Formula, Space group, System, experimental value, Method, Computed electronic band gap [eV]
GaB5P3As3, P3m1, uniaxial [0001] strain of +0.5%, -, DFT (r2SCAN), 0.00
ordered ZnS0.5Se0.5, P3m1, +3% equibiaxial strain in (0001), -, hybrid DFT (HSE06), 2.35
MgZn2CdO4, Pm, -, -, HSE06@PBE, 2.40
YScGaN3, P3m1, -, -, DFT (r2SCAN), 1.21
BaMgF2I2, Cm, -, -, RPBE, 2.84
InGa2Bi3, I-4m2, -, -, DFT (PBEsol), 0.00
HfSiC2, P63mc, "+1.6% biaxial strain in the (0001) plane, other dimensions held", -, DFT (PBE), 1.20
GeSiN2O, Cm, -, -, DFT (PBE), 3.41
AgCuO, Cmcm, -, -, PBE0, 2.74
27R-carborundum, -, "uniaxial [0001] strain of +4.5%, laterally clamped", "unstrained SiC (4H, P63mc): band gap 3.27 eV (indirect, exciton gap)", hybrid DFT (HSE06), 2.72
titanium nitride fluoride, F-43m, -, -, DFT (r2SCAN), 1.94
InGa2P3, P3m1, +1% equibiaxial strain in (0001), -, PBEsol+D3(BJ), 1.00
In5Cl9, R-3c, -, -, LAK, 3.29
Zn3InAlO6, R3m, +0.5% equibiaxial strain in (0001), -, DFT (r2SCAN), 1.86
K2SbNbO6, Pmm2, -2% biaxial strain in the (100) plane, -, PBE0@PBE, 3.41
ordered K0.5Na0.5GaTe2, I422, uniaxial [110] strain of -1%, -, hybrid DFT (HSE06), 1.06
SrTaNO2, Ama2, -, "SrTaNO2 (alloy, I4/mcm): band gap 2.11 eV", HSE06+D3(BJ), 2.19
Mg2TlAlCl8, Cmmm, -, -, HSE06@PBE, 4.35
anatase TiO2, I41/amd, -, band gap 3.2 eV (anatase), hybrid DFT (HSE06), 3.61
ordered Ge0.5Si0.5O2, P63, at a pressure of 3 GPa, -, DFT (r2SCAN), 5.21
ordered CsPbCl1.5Br1.5, Cm, +0.8% equibiaxial strain in (100), "unstrained CsPbCl1.5Br1.5 (alloy, Pnma): band gap 2.6 eV (diffuse reflectance)", HSE06@PBE, 2.25
CoAg2Cu, R3m, uniaxial [0001] strain of -3%, -, TPSS, 0.00
LiPt2Sn, Fm-3m, -, -, r2SCAN+rVV10, 0.00
BiAlO3, R3m, "+1.5% uniaxial strain along [11-20], other dimensions held", -, PW91, 2.46
BaSn2PAs, P4mm, at a pressure of 6 GPa, -, rSCAN, 0.00
cubic strontium titanium trioxide, -, cell parameters taken from BaTiO3, unstrained SrTiO3 (Pm-3m): band gap 3.2 eV (bulk), AM05, 1.71
hcp elemental ruthenium, P63/mmc, at a pressure of 8 GPa, "Ru (hexagonal, P63/mmc) at ambient pressure: band gap 0 eV (a metal, no gap)", DFT (PBEsol), 0.00
ordered Sn0.5Ge0.25Si0.25O2, C2, uniaxial [100] strain of +1.5%, -, PBE+D3, 2.74
Co2NiSi6, P-3m1, -2.4% equibiaxial strain in (0001), -, DFT (PBE), 0.00
ordered GaTe0.5Se0.5, P-6m2, "P-6m2 configuration, 30% heteroatomic pairs", "GaTe0.5Se0.5 (alloy, monoclinic, C2/m): band gap 1.8 eV (nanostructure, photoluminescence)", PBE0@PBE, 1.35
SiAsCl, Ima2, at 1.5 GPa, -, GW (G0W0@PBE), 1.63
ScPb2NbO6, Pmm2, -, "ScPb2NbO6 (alloy, Pm-3m): band gap 3.2 eV (optical absorption edge)", HSE03, 3.24